Simulation summary

Q: What does DFT (PBEsol) give for trigonal ZrVTa2Ti2C6 in P3m1 ((0001) biaxial strain, ε = -1%)?
A: The lattice strain Δd/d0 of the (0001) planes is 0.655 %.

Task: estimate the vdW-DF-cx result for tetragonal ordered Hf0.25Zr0.75O2 in P-4m2.
Answer: effective mass of electrons 0.85 m_e

Task: estimate the AM05 result for monoclinic ordered Sn1.5Ge1.5N4 in C2.
Answer: calculated bandgap energy 0.6 eV

Task: estimate the DFT (PBEsol) result for perovskite KZnF3 in Pm-3m (remark: doubtful).
Answer: hole effective mass mh* harmonically averaged over directions 1.098 m_e

Q: What does DFT-LDA give for tetragonal ZrAl in P4/mmm (ε_[001] = +0.8%, uniaxial)?
A: The volume per atom is 18 Å³ per atom.

Task: estimate the GFN1-xTB (tight binding) result for WMoS3Se in Cm (-0.75% biaxial strain in the (100) plane) (remark: doubtful: it relaxed to a cell whose proportions differ from the given one's by over 8%).
Answer: hole effective mass mh* harmonically averaged over directions 0.848 m_e, E_strain 1.262 meV atom⁻¹ and mean in-plane stress σ∥ (positive = tensile) -1.562 GPa

Task: estimate the vdW-DF2 result for WMo3SeTe7 in Pm (+1.6% biaxial strain in the (001) plane).
Answer: electronic density of states near the Fermi level (within about 0.4 eV) 0.378 states/eV per atom

Q: What does DFT (PBE) give for tetragonal In3PSb2 in I-4m2?
A: The lowest zone-center optical phonon frequency (negative if imaginary) is 36.31 cm⁻¹.

Q: What does CHGNet 0.3.0 (machine-learned potential) give for β-silicon nitride ((0001) biaxial strain, ε = +2%)?
A: The volume per atom is 11 Å³ per atom.
As measured, unstrained Si3N4 (P63/m) has a volume of 10.39 Å³/atom (200 K, diffraction).

Q: What does SevenNet-0 (machine-learned potential) give for fluorite-type tin dioxide?
A: The ΔEf is -1.5 eV/atom.
As measured, SnO2 (tetragonal, P42/mnm) has a formation enthalpy of -580.7 kJ/mol (298 K).

Task: estimate the MACE-MPA-0 (machine-learned potential) result for t-zirconium dioxide ((001) biaxial strain, ε = -1.5%).
Answer: E_strain 8.390 meV atom⁻¹ and mean in-plane stress σ∥ (positive = tensile) -7.748 GPa

Task: estimate the r2SCAN meta-GGA result for GeBi2Sb2Te7 in P-3m1.
Answer: hole effective mass mh* harmonically averaged over directions 0.048 m_e

Task: estimate the SevenNet-0 (machine-learned potential) result for TaCoW2 in F-43m (remark: not the ground state; without LO-TO splitting).
Answer: highest optical phonon frequency at Γ 133 cm⁻¹

Task: estimate the DFT-LDA result for trigonal WSnTe4 in P3m1.
Answer: volume per atom 27 Å³ per atom

Task: estimate the DFT (PBEsol) result for ErNi4Ag in F-43m.
Answer: theoretical density 10.51 g/cm³, ⟨dNN⟩ 2.557 Å, lattice parameter along the a axis 6.857 Å and average nearest-neighbor distance at the 16-coordinate Ag site 2.873 Å

Q: What does PBE+D3(BJ) give for thortveitite-type magnesium pyroarsenate?
A: The calculated minimum direct band gap is 2.909 eV.

Q: What does DFT (PBEsol) give for orthorhombic RuNi3Si8 in Cmmm?
A: The ΔEf is -0.5 eV/atom.

Task: estimate the PET-MAD-S 1.6 (machine-learned potential) result for Heusler TiAlRu2 in Fm-3m (remark: without LO-TO splitting).
Answer: highest optical phonon frequency at Γ 315 cm⁻¹

Q: What does rigid-ion Morse (force field) give for hexagonal neodymium(III) oxide ((0001) biaxial strain, ε = +0.5%)?
A: The E_strain is 0.430 meV atom⁻¹ and the mean in-plane stress σ∥ (positive = tensile) is 0.854 GPa.

Q: What does LAK give for trigonal ordered In0.5Ga0.5N in P3m1 (ε_[11-20] = -1.5%, uniaxial)?
A: The calculated bandgap energy is 1.0 eV.
When In0.5Ga0.5N (alloy, wurtzite, P63mc) is measured, the band gap is 1.75 eV (film, 295 K, optical absorption).

Q: What does DFT (PBE) give for CuAu-type NbIr?
A: The in-plane ρλ product is 5.730 10⁻¹⁶ Ω m² and the c-axis resistivity–mean free path product is 6.236 10⁻¹⁶ Ω m².

Q: What does rev-vdW-DF2 give for rhombohedral chromium disulfide in R-3m (remark: doubtful)?
A: The lattice parameter along the a axis is 3.038 Å, the cell parameter along the c axis is 19.43 Å, the theoretical density is 3.724 g/cm³, the ⟨dNN⟩ is 2.294 Å and the minimum nearest-neighbour distance for Cr is 2.294 Å.

Task: estimate the DFT (PBEsol) result for trigonal Ga5AlAs6 in P3m1.
Answer: lattice parameter along the a axis 4.024 Å, cell parameter along the c axis 19.70 Å, theoretical density 4.960 g/cm³ and ⟨dNN⟩ 2.463 Å

Task: estimate the r2SCAN meta-GGA result for trigonal NiCo5Pd2 in P3m1 ((0001) biaxial strain, ε = +1.5%).
Answer: electronic density of states near the Fermi level (within about 0.2 eV) 0.808 states/eV per atom, spin polarization near the Fermi level -64.11 % and largest local spin magnetic moment μ_spin 2.036 μB